DFT results

With PBEsol+D3(BJ), we obtain for CH$_{3}$Cl$_{3}$Sn (Pnma) (+1.2% shear, axes [001] and [010]) an effective mass of electrons of 0.79 m_e.
With PET-OMat-S (machine-learned potential), we obtain for Ir5CoAl4 (P4/mmm) a mean atomic volume of 13.6 A^3/atom.
With PET-OMat-S (machine-learned potential), we obtain for Nb3CrAl2C2 (P3m1) (remark: without LO-TO splitting) a top zone-centre optical mode of 646 cm⁻¹.
With PBEsol, we obtain for Li$_{7}$Ag$_{2}$ (P$\bar{3}$1m) a ΔE$_{f}$ of -0.09 eV per atom.
With HSE06, we obtain for SnTiBr6 (Fm-3m) a computed E$_{g}$ (direct) of 2.216 eV and a median optical transition energy E$_{med}$ of 3.682 eV.
Calculations on MoAl2 (I4/mmm) with LDA yield a mean atomic volume of 14.8 A^3/atom.
In experiments on PtSi (Pnma), the formation enthalpy is -120 kJ/mol (298.15 K). Calculations on PtSi (Pmmn) with PBEsol yield a ΔE$_{f}$ of -0.61 eV per atom.
With HSE06, we obtain for YLaAl4 (F-43m) a density of states within about 0.2 eV of the Fermi energy of 0.427 states/eV per atom.
With r2SCAN, we obtain for PbZrO$_{3}$ (Pbam) a computed E$_{g}$ (direct) of 3.269 eV.
With GLLB-SC, we obtain for B2PAs (R3m) (-1.2% biaxial strain in the (10-10) plane) an effective mass of electrons of 0.30 m_e.
Calculations on Co8Pt (I4/mmm) with HSE06 (remark: doubtful: the cells may differ in a second way, such as a distortion that only some of them made, so their differences needn't come from the stated change) yield a density of states within about 0.2 eV of the Fermi energy of 0.226 states/eV per atom, a DOS spin polarization near E$_{F}$ of -25.15 % and a max. atomic spin moment m$_{s}$ of 2.203 μ_B.
Calculations on NaLa2TlTe4 (P2/m) with PBE0 yield a computed band gap of 2.23 eV.
With r2SCAN, we obtain for Al$_{4}$SiO$_{8}$ (C2/m) a mean atomic volume of 9.5 A^3/atom.
Calculations on ZnAuAg$_{3}$ (Cm) with PBEsol yield a mean atomic volume of 16.2 A^3/atom.
Calculations on TiSn$_{3}$S$_{6}$Se$_{2}$ (R$\bar{3}$m) with HSE06 yield a computed E$_{g}$ (direct) of 1.242 eV and a median optical transition energy E$_{med}$ of 5.066 eV.
With MACE-MPA-0 (machine-learned potential), we obtain for HfVNb2N2 (Amm2) a min. optical phonon freq. at Γ (imag. as negative) of -30.65 cm⁻¹.
With r2SCAN, we obtain for NiCu2Sn4 (C2/m) a ΔE$_{f}$ of -0.02 eV per atom.
With r2SCAN, we obtain for Zn$_{8}$Ag (I4/mmm) a mass per unit volume of 7.968 g/cm^3, an average distance from each atom to its closest neighbor of 2.696 angstrom, a lattice parameter a of 8.260 angstrom, a unit-cell edge length c of 3.854 angstrom and an average nearest-neighbor distance at the 12-coordinate Zn site of 2.740 angstrom.
With MACE-MPA-0 (machine-learned potential), we obtain for cubic Laves phase CaNi$_{2}$ an aggregate compressional wave velocity V$_{P}$ of 4.897 km/s, a polycrystalline transverse sound velocity of 2.707 km/s and a θ$_{D}$ from elastic constants of 360.4 K.
Calculations on BaPbRuGe$_{2}$ (I4mm) with PBEsol yield a computed band gap of 0.00 eV.
Calculations on GdPd$_{2}$P$_{2}$ (I4/mmm) with HSE06 yield a density of states within about 0.2 eV of the Fermi energy of 0.189 states/eV per atom, a DOS spin polarization near E$_{F}$ of 0.57 % and a max. atomic spin moment m$_{s}$ of 6.896 μ_B.
With PBEsol, we obtain for In$_{3}$B$_{2}$SbAs$_{4}$ (Imm2) (-3.6% [100] uniaxial strain) a mean atomic volume of 22.3 A^3/atom.
Calculations on WC-type NbN (+1.5% shear, axes [11$\bar{2}$0] and [1$\bar{1}$00]) with PBEsol yield a density of states within about 0.2 eV of the Fermi energy of 0.123 states/eV per atom, a strain-induced change in total energy of 1.446 meV per atom and a τ of 2.942 GPa.
Calculations on Ta4TiNbFe2 (P4/mmm) with LDA yield a total magnetic moment per atom of 0.07 μB/atom.